Simulation summary

strontium nickel germanide SrNi4Ge3 (No. 123)
functional: r²SCAN
enthalpy of formation: -0.35 eV atom⁻¹

intermetallic Ba5PdCdPb (No. 69)
functional: r²SCAN
enthalpy of formation: -0.49 eV atom⁻¹

silver magnesium oxide AgMgO2 (No. 131)
functional: r²SCAN
enthalpy of formation: -1.46 eV atom⁻¹

EuGdAs (I4/mmm)
functional: r²SCAN
enthalpy of formation: -1.13 eV atom⁻¹

zirconium iridium phosphide ZrIrP (No. 187)
functional: r²SCAN
enthalpy of formation: -1.15 eV atom⁻¹

β-gallium oxyhydroxide (No. 31)
functional: r²SCAN
enthalpy of formation: -1.70 eV atom⁻¹
observed: GaO(OH) (Pnma): formation enthalpy -705.1 kJ/mol, or -1.827 eV/atom (powder, from solubility measurements and heat-capacity entropy)

KOH·4H2O (No. 8)
functional: r²SCAN+rVV10
enthalpy of formation: -1.16 eV atom⁻¹

Bi2ClO4Sc (No. 123), ISPIN = 1
functional: r²SCAN
enthalpy of formation: -2.13 eV atom⁻¹

C2CuMnO6 (No. 2)
functional: r²SCAN+U
enthalpy of formation: -1.55 eV atom⁻¹

LuOF (lutetium oxyfluoride) (No. 129)
functional: r²SCAN+rVV10
enthalpy of formation: -4.09 eV atom⁻¹

LaH3 (Fm-3m)
functional: r²SCAN
enthalpy of formation: -0.68 eV atom⁻¹

Hf(SeO3)2 (hafnium selenite) (No. 14)
functional: r²SCAN
enthalpy of formation: -1.81 eV atom⁻¹

potassium vanadium phosphide KV2P2 (No. 139)
functional: r²SCAN
enthalpy of formation: -0.70 eV atom⁻¹

RbNbTe2 (P63/mmc)
functional: PBE
enthalpy of formation: -0.61 eV atom⁻¹

Li3BN2 (lithium nitridoborate) (No. 14)
functional: r²SCANh
enthalpy of formation: -0.96 eV atom⁻¹
observed: Li3BN2 (phase not stated): formation enthalpy -534.5 kJ/mol, or -0.9233 eV/atom (298 K, oxide melt solution calorimetry)

Mo2O5 (molybdenum(V) oxide) (No. 12)
functional: r²SCAN+U
enthalpy of formation: -1.88 eV atom⁻¹